## orthorhombic MgNi2Bi4 (space group Cmcm)
r2SCAN+rVV10 results
volume per atom: 23.9 Å³ per atom

## monoclinic Pt2Ge5 (space group C2/c)
DFT-r2SCAN results
volume per atom: 17.8 Å³ per atom

## γ-Ag5Zn8
DFT-PBEsol results
volume per atom: 15.1 Å³ per atom
observed: volume = 15.62 Å³/atom (diffraction)

## orthorhombic silver metagermanate (space group P212121)
DFT-r2SCAN results
volume per atom: 14.3 Å³ per atom

## triclinic Tl3GeTe3 (space group P-1)
r2SCAN+rVV10 results
volume per atom: 33.8 Å³ per atom

## hexagonal V4GaGeC2 (space group P-6m2)
DFT-r2SCAN results
volume per atom: 11.8 Å³ per atom

## tetragonal PdCu2Zn5 (space group I4/mmm)
DFT-r2SCAN results
volume per atom: 13.2 Å³ per atom

## tetragonal Fe3CoAl4 (space group P4/mmm), non-spin-polarized
DFT-r2SCAN results
volume per atom: 11.4 Å³ per atom

## triclinic BaBS3 (space group P1)
r2SCAN+rVV10 results
volume per atom: 25.0 Å³ per atom

## tetragonal AgCuHgSnSe4 (space group I-4)
r2SCANh results
volume per atom: 26.2 Å³ per atom

## monoclinic Bi11AsF36 (space group C2)
r2SCAN0 results
volume per atom: 12.9 Å³ per atom

## β-dicalcium silicate
DFT-r2SCAN results
volume per atom: 12.2 Å³ per atom
observed: volume = 12.32 Å³/atom (diffraction)